Computed values

Calculations on α-iron with DFT (LDA) yield a C$_{12}$ of 206.2 GPa, a C$_{44}$ of 150.3 GPa and a maximum atom-resolved spin moment of 2.048 μB. In experiments on it, the C12 is 141 GPa (α, single crystal), the C44 is 116 GPa (bcc, 250 K) and the ordered moment is 2.18 μB (for Fe, spin moment, 3d plus 4s, neutron diffraction).
With PBE+D3(BJ), we obtain for W$_{4}$Se$_{5}$Te$_{3}$ [Cm] a shortest center-to-vertex distance in the Se coordination polyhedron of 2.528 Å and a longest Se–neighbour distance in the first coordination sphere of 2.553 Å.
With MACE-MPA-0 (machine-learned potential), we obtain for ZrTaSi [Pnma] a Hill-averaged shear modulus G$_{H}$ of 99.06 GPa, a Young's modulus (Voigt–Reuss–Hill average) of 247.1 GPa, a ν$_{H}$ of 0.247, a longitudinal sound velocity v$_{l}$ (polycrystalline) of 5.632 km/s, an isotropic aggregate V$_{S}$ of 3.263 km/s and an elastic Debye temperature θ$_{D}$ of 412.4 K.
Calculations on Ag2Sb2S3Te3 [Cm] with DFT-PBEsol yield a formation enthalpy of 0.1 eV atom⁻¹.
With PET-MAD-S 1.6 (machine-learned potential), we obtain for K4SnS4 [P-43m] a formation enthalpy of -1.2 eV atom⁻¹.
Calculations on hcp ruthenium (-1.5% biaxial strain in the (10-10) plane) with DFT-PBEsol yield a frequency of the lowest Γ-point optical mode (negative values denote imaginary frequencies) of 211.9 cm⁻¹.
With DFT-PBEsol, we obtain for BeZnSeTe [P3m1] (+1.5% biaxial strain in the (0001) plane) a CBM effective mass of 0.23 m_e.
Calculations on Al$_{3}$PAsSb [Imm2] with B3LYP yield a calculated VBM–CBM gap of 2.3 eV.
Calculations on SrCaNCl [R3m] with DFT-r2SCAN yield an ε$_{∞}$ (isotropic average) of 4.284.
With DFT-PBE, we obtain for tungsten [Im-3m] a C$_{44}$ of 142.9 GPa, a ν$_{H}$ of 0.289, a longitudinal sound velocity v$_{l}$ (polycrystalline) of 5.151 km/s, an isotropic aggregate V$_{S}$ of 2.807 km/s and an elastic Debye temperature θ$_{D}$ of 368.8 K. Experiment gives W (Im-3m) a C44 of 160.8 GPa (bcc, 298 K), a Poisson's ratio of 0.28 (polycrystal, 295 K), a longitudinal speed of sound of 5200 m/s, or 5.2 km/s (typical value), a transverse speed of sound of 2.9092 km/s and a Debye temperature of 315 K (average value).
Calculations on Ba$_{2}$ZrTiO$_{6}$ [P4mm] (-3.6% biaxial strain in the (001) plane) with MACE-MPA-0+D3(BJ) (machine-learned potential) yield a V/N of 14 Å³ per atom.
Calculations on PbAgOF [P4/nmm] with DFT-PBE yield a formation enthalpy of -1.0 eV atom⁻¹.
With DFT-r2SCAN, we obtain for CuAgCr2Ti2S8 [Imm2] (+3% uniaxial strain along [100]) a longest Ag–neighbour distance in the first coordination sphere of 2.431 Å and an average Poisson strain of -0.918 %.
With rigid-ion Morse (force field), we obtain for MgZnO$_{2}$ [P4mm] (-0.75% uniaxial strain along [001]) an E$_{strain}$ of 0.416 meV/atom and a uniaxial stress (+ tensile, − compressive) of -1.948 GPa.
Calculations on NiSi2 [Fm-3m] with DFT-PBEsol yield a V/N of 13 Å³ per atom. Experimentally, NiSi2 (Fm-3m) has a volume of 13.17 Å³/atom (diffraction).
Calculations on Na$_{2}$TaNbO$_{6}$ [R3] with DFT-PBEsol yield a formation enthalpy of -2.7 eV atom⁻¹.
Calculations on orthorhombic Li2HgGeO4 [C2221, orthorhombic] (+3% strain applied along the [010] axis) with DFT-PBEsol yield a cell length a of 7.482 Å, a unit-cell parameter b of 8.510 Å, a cell length c of 6.390 Å, a density ρ of 5.731 g cm⁻³, a ⟨d$_{NN}$⟩ of 1.873 Å and a shortest center-to-vertex distance in the Hg coordination polyhedron of 2.211 Å.
With DFT-PBE, we obtain for θ-TaN [P-6m2] (+2.4% uniaxial strain along [0001]) (remark: without LO-TO splitting) a top zone-centre optical mode of 490 cm⁻¹.
Calculations on MgZnAl4O8 [F-43m] with SevenNet-l3i5 (machine-learned potential) yield a frequency of the lowest Γ-point optical mode (negative values denote imaginary frequencies) of 194.4 cm⁻¹.
Calculations on LaLuTaNbO$_{8}$ [P2] (-2% biaxial strain in the (010) plane) with DFT-PBEsol yield a CBM effective mass of 2.14 m_e.
With DFT-PBEsol, we obtain for MgZn$_{5}$Se$_{3}$Te$_{3}$ [P3m1] a CBM effective mass of 0.10 m_e.
Calculations on In$_{3}$As$_{2}$Sb [P3m1] with DFT (LDA) (remark: doubtful: it includes the strain energy of another functional's geometry) yield a formation enthalpy of -0.1 eV atom⁻¹.
Calculations on NaBaZrBiO$_{6}$ [P4/nmm] (-0.5% uniaxial strain along [110]) with DFT-PBE yield a CBM effective mass of 0.38 m_e.
With WC, we obtain for TiCrN [P3m1] an average band velocity magnitude at E$_{F}$ of 3.484 10⁵ m/s.